diamond cubic Si (Fd-3m): calculated and measured properties

### Volume
| source | value | notes |
|---|---|---|
| the RPA on the volume (on PBEsol's orbitals) | 20.18 Å³/atom | calculated |
| DFT-PBEsol | 20.08 Å³/atom | calculated |
| DFT-HSE06 | 20.13 Å³/atom | calculated |
| DFT-r2SCAN | 20.17 Å³/atom | calculated |
| DFT-PBE | 20.44 Å³/atom | calculated |
| EDIP (force field) | 20.02 Å³/atom | calculated |
| modified Tersoff (force field) | 20.05 Å³/atom | calculated |
| AFQMC on the volume (with the RPA's size correction) | 20.05 Å³/atom | calculated |
| DFT (LDA) | 19.75 Å³/atom | calculated |
| vdW-DF2 | 21.63 Å³/atom | calculated |
| SevenNet-0 (machine-learned potential) | 20.38 Å³/atom | calculated |
| vdW-DF-cx | 20.62 Å³/atom | calculated |
| r2SCAN+rVV10 | 20.03 Å³/atom | calculated |
| LAK | 20.37 Å³/atom | calculated |
| experiment | 20.02 Å³/atom | 298 K, diffraction |

### Grüneisen parameter at 300 K
| source | value | notes |
|---|---|---|
| DFT-PBE | 0.48 | calculated |
| r2SCAN, quasi-harmonic to first order | 0.5 | calculated |
| DFT-PBEsol | 0.389 | calculated |
| DFT-r2SCAN | 0.5 | calculated |
| DFT (LDA) | 0.417 | calculated |
| PET-OMAD-S (machine-learned potential) | 0.324 | calculated |
| experiment | 0.45 | 298 K |
| experiment | 0.466 | 295 K, from compiled thermal expansion |
| experiment | 0.46 | thermal Grüneisen parameter |

### C12
| source | value | notes |
|---|---|---|
| DFT-PBE | 56.74 GPa | calculated |
| SCC-DFTB (tight binding) | 67.38 GPa | calculated |
| LAK | 58 GPa | calculated |
| DFT-PBEsol | 62.39 GPa | calculated |
| DFT (LDA) | 63.14 GPa | calculated |
| PBE0 | 63.1 GPa | calculated |
| EDIP (force field) | 64.76 GPa | calculated |
| optB86b-vdW | 59.65 GPa | calculated |
| DFT-HSE06 | 62.4 GPa | calculated |
| DFT-r2SCAN | 61.63 GPa | calculated |
| r2SCAN+D3 | 62.3 GPa | calculated |
| PET-MAD-S 1.6 (machine-learned potential) | 59.34 GPa | calculated |
| GFN1-xTB (tight binding) | 61.37 GPa | calculated |
| r2SCAN+D4 | 62.9 GPa | calculated |
| experiment | 63 GPa | single crystal |

### Density
| source | value | notes |
|---|---|---|
| DFT-r2SCAN | 2.31 g/cm³ | calculated |
| DFT (LDA) | 2.352 g/cm³ | calculated |
| r2SCAN+rVV10 | 2.32 g/cm³ | calculated |
| DFT-PBE | 2.28 g/cm³ | calculated |
| LAK | 2.28 g/cm³ | calculated |
| DFT-PBEsol | 2.325 g/cm³ | calculated |
| DFT-HSE06 | 2.32 g/cm³ | calculated |
| HSE06+D3 | 2.38 g/cm³ | calculated |
| experiment | 2.32 g/cm³ | diamond, 293 K |
| experiment | 2.33 g/cm³ | cubic, 298 K |

### Lattice constant a
| source | value | notes |
|---|---|---|
| OFR2 | 5.429 Å | calculated |
| rVV10 | 5.49 Å | calculated |
| SCAN | 5.429 Å | calculated |
| DFT-PBE | 5.47 Å | calculated |
| DFT-HSE06 | 5.437 Å | calculated |
| r2SCANh | 5.439 Å | calculated |
| PBE0 | 5.439 Å | calculated |
| DFT (LDA) | 5.402 Å | calculated |
| vdW-DF-cx | 5.448 Å | calculated |
| DFT-r2SCAN | 5.441 Å | calculated |
| vdW-DF2 | 5.537 Å | calculated |
| MS2 | 5.434 Å | calculated |
| revTPSS | 5.44 Å | calculated |
| DFT-PBEsol | 5.434 Å | calculated |
| experiment | 5.429 Å | diamond, 298 K |
| experiment | 5.43 Å | diamond, 300 K |
| experiment | 5.431 Å | cubic (FCC lattice) |

### Shear modulus
| source | value | notes |
|---|---|---|
| spline MEAM (force field) | 45.95 GPa | calculated |
| PBE0 | 69.2 GPa | calculated |
| r2SCAN+D3 | 69 GPa | calculated |
| rVV10 | 62.86 GPa | calculated |
| DFT (LDA) | 63.94 GPa | calculated |
| rSCAN | 69.74 GPa | calculated |
| DFT-r2SCAN | 69 GPa | calculated |
| DFT-PBE | 62.58 GPa | calculated |
| SevenNet-0 (machine-learned potential) | 51.12 GPa | calculated |
| DFT-PBEsol | 61.6 GPa | calculated |
| vdW-DF3-opt2 | 62.3 GPa | calculated |
| MS2 | 71.2 GPa | calculated |
| vdW-DF-cx | 61.8 GPa | calculated |
| DFT-HSE06 | 68.6 GPa | calculated |
| experiment | 68.9 GPa | - |
| experiment | 65 GPa | - |
| experiment | 63.7 GPa | 300 K |
| experiment | 67 GPa | polycrystal, 298 K |

### Melting point
| source | value | notes |
|---|---|---|
| DFT-r2SCAN | 1781 K | calculated |
| experiment | 1410 °C, or 1683 K | cubic |
| experiment | 1420 °C, or 1693 K | approximate |
| experiment | 1687 K | CRC Handbook value |

### Pressure slope of the gap
| source | value | notes |
|---|---|---|
| DFT-r2SCAN | -18.2 meV/GPa | calculated |
| experiment | -14.4 meV/GPa | 298 K, indirect gap |

### TO phonon
| source | value | notes |
|---|---|---|
| r2SCANh | 526 cm⁻¹ | calculated |
| revTPSS | 513 cm⁻¹ | calculated |
| DFT (LDA) | 514 cm⁻¹ | calculated |
| optB88-vdW | 503 cm⁻¹ | calculated |
| DFT-PBE | 503 cm⁻¹ | calculated |
| PBE+D3 | 517 cm⁻¹ | calculated |
| DFT-PBEsol | 509 cm⁻¹ | calculated |
| OFR2 | 514 cm⁻¹ | calculated |
| r2SCAN+D3 | 524 cm⁻¹ | calculated |
| DFT-r2SCAN | 519 cm⁻¹ | calculated |
| r2SCAN-L | 515 cm⁻¹ | calculated |
| DFT-HSE06 | 528 cm⁻¹ | calculated |
| SCAN | 523 cm⁻¹ | calculated |
| PBE0 | 531 cm⁻¹ | calculated |
| experiment | 519.5 cm⁻¹ | 300 K, Raman scattering |
| experiment | 520 cm⁻¹ | bulk, zero pressure, Raman |
| experiment | 15.68 THz, or 523 cm⁻¹ | diamond |
| experiment | 508 cm⁻¹ | diamond, 300 K, Raman |

### Lattice thermal conductivity at 300 K
| source | value | notes |
|---|---|---|
| Boltzmann equation in r2SCAN | 159.7 W/(m K) | calculated |
| DFT-PBEsol | 127.9 W/(m K) | calculated |
| PET-OMAD-S (machine-learned potential) | 107.1 W/(m K) | calculated |
| PET-MAD-S 1.6 (machine-learned potential) | 159.6 W/(m K) | calculated |
| PET-OMat-S (machine-learned potential) | 150.8 W/(m K) | calculated |
| DFT-r2SCAN | 162.3 W/(m K) | calculated |
| experiment | 148 W/(m K) | thermal conductivity, diamond |